Simulation summary

When Mo$_2$Ta$_2$O$_{11}$ in R$\bar{3}$m (at 4 gigapascals) is calculated with HSE03, the computed lowest direct bandgap is 3.875 eV.
When BiAgO$_2$ in R$\bar{3}$m is calculated with DFT-r2SCAN, the computed lowest direct bandgap is 1.321 eV.
We ran PBE0@PBE on GaAsP2S6 in R3 (on the lattice of GaAsP2Se6) and found that its computed lowest direct bandgap is 2.479 eV.
We ran DFT-r2SCAN on hafnium germanate in I$\bar{4}$m2 and found that its computed lowest direct bandgap is 4.019 eV.
We ran PBE+D3(BJ) on ordered In$_{0.25}$Ga$_{0.75}$Te in P3m1 ((0001) plane strained biaxially by +1.6%, remaining dimensions unchanged) (remark: doubtful: the gap is so narrow that the bands may be crossed or inverted) and found that its computed lowest direct bandgap is 0.031 eV.
When HfZrO4 in P-4m2 is calculated with PW91, the computed lowest direct bandgap is 4.259 eV.
When stishovite (SiO2) in P42/mnm (+4.5% uniaxial strain along [110]) is calculated with GW (G0W0 from PBE), the computed lowest direct bandgap is 7.448 eV. When unstrained SiO2 (P42/mnm) is measured, the optical gap is 8.75 eV (single crystal, 290 K, optical absorption threshold).
We ran revPBE on ordered Cd$_{0.75}$Hg$_{0.25}$Se in Cm and found that its computed lowest direct bandgap is 0.325 eV.
We ran HSEsol on Sr2TiSnO6 in P4/mmm and found that its computed lowest direct bandgap is 4.561 eV.
When ordered AlAs$_{0.5}$Sb$_{0.5}$ in R3m (ε_[0001] = -4.5%, uniaxial) is calculated with HSE06@PBE, the computed lowest direct bandgap is 0.934 eV.
We ran r2SCANh on TiSi$_3$O$_8$ in Cmmm ((100) plane strained biaxially by -2.4%, remaining dimensions unchanged) and found that its computed lowest direct bandgap is 3.411 eV.
When ordered Ge$_{1.5}$Si$_{1.5}$N$_4$ in P$\bar{6}$ ((0001) biaxial strain, ε = +2%) is calculated with PBE+D3, the computed lowest direct bandgap is 2.561 eV.
When rhombohedral KNbO3 in R3m is calculated with DFT-HSE06, the computed lowest direct bandgap is 4.596 eV.
When Ni2In-type rubidium sulphide is calculated with GW (G0W0 from PBE), the computed lowest direct bandgap is 3.639 eV.
We ran PBE0 on silver diphosphide in P2$_1$/c (under +4.5% shear between [001] and [010]) and found that its computed lowest direct bandgap is 1.987 eV.
We ran HSE06@PBE on rock-salt calcia in Fm$\bar{3}$m (at 4 gigapascals) and found that its computed lowest direct bandgap is 6.016 eV. Experiment gives CaO (NaCl structure, Fm-3m) at ambient pressure a smallest direct gap of 6.88 eV (2 K, at X).
We ran DFT (LDA) on SiGeO4 in I41md and found that its computed lowest direct bandgap is 2.906 eV.
We ran HSEsol on Mg3PAs in Pmm2 (-1.5% biaxial strain in the (010) plane) and found that its computed lowest direct bandgap is 1.705 eV.
We ran PW91 on Ag$_2$BaO$_2$ in I4$_1$/amd ((110) plane strained biaxially by +1%, remaining dimensions unchanged) and found that its computed lowest direct bandgap is 1.645 eV.
We ran DFT-r2SCAN on 15R-SiC in R3m and found that its computed lowest direct bandgap is 3.683 eV. Experiment gives SiC (3C, F-43m) a smallest direct gap of 6.0 eV (298 K).
When GaB$_2$N$_2$P in P3m1 (at the lattice parameters of AlB$_2$N$_2$P) is calculated with DFT (LDA), the computed lowest direct bandgap is 1.395 eV.
We ran HSE06@PBE on AlGa$_2$N$_3$ in Cm and found that its computed lowest direct bandgap is 3.899 eV. Experiment gives AlGa2N3 (alloy, P63mc) a band gap of 4.09 eV (film, photoluminescence peak).
We ran HSE06@PBE on Zn4SeS3 in P-43m and found that its computed lowest direct bandgap is 3.026 eV.
We ran WC on ordered Si$_{2.25}$Ge$_{0.75}$N$_4$ in P1 ((100) biaxial strain, ε = -1.5%) and found that its computed lowest direct bandgap is 4.173 eV.
When cubic gallium(III) arsenide is calculated with GW (G0W0 from PBE), the computed lowest direct bandgap is 1.209 eV. In the lab, it shows a band gap of 1.42 eV (zincblende, 298 K).
We ran revTPSS on Al$_2$B$_3$N$_4$P in Imm2 and found that its computed lowest direct bandgap is 0.943 eV.
When yttrium(III) oxide in P2$_1$/m ((010) biaxial strain, ε = +1.5%) is calculated with PBE0@PBE, the computed lowest direct bandgap is 5.318 eV. Measurements on unstrained Y2O3 (Ia-3) find a band gap of 5.5 eV.
We ran DFT-PBEsol on tetragonal barium titanium oxide in P4mm ((100) biaxial strain, ε = -0.75%) and found that its computed lowest direct bandgap is 2.153 eV. In experiments on unstrained BaTiO3 (tetragonal, P4mm), the smallest direct gap is 3.13 eV (single crystal, 298 K, from k^2 extrapolation, optical absorption edge).
We ran HSE06@PBE on monoclinic ordered K0.5Li0.5HTe in Pm (under uniaxial strain of -0.8% in the [001] direction) and found that its computed lowest direct bandgap is 3.100 eV.
We ran r2SCAN+rVV10 on orthorhombic barium dichloride ((100) biaxial strain, ε = -0.75%) and found that its computed lowest direct bandgap is 5.439 eV.
When HfSnO$_4$ in Cmmm is calculated with DFT (LDA), the computed lowest direct bandgap is 2.015 eV.
We ran DFT-PBE on ordered Ge$_{0.5}$Si$_{2.5}$N$_4$ in I$\bar{4}$ ((100) biaxial strain, ε = +2.25%) and found that its computed lowest direct bandgap is 3.420 eV.